Computed values

Rb3Cu5Se5 in C2221, #20 / r2SCAN+rVV10 / D_calc: 4.20 g/cm³ / formation energy with respect to competing phases: 106 meV/atom / atomization energy per atom: 3.40 eV/atom / total density of states (TDOS) at EF: 0.27 per eV per atom
HfO2 in Pa-3 / HSE06 hybrid DFT / calculated minimum direct band gap: 6.13 eV [observed: HfO2 (monoclinic, P21/c): smallest direct gap 5.61 eV (powder, 300 K, diffuse reflectance)]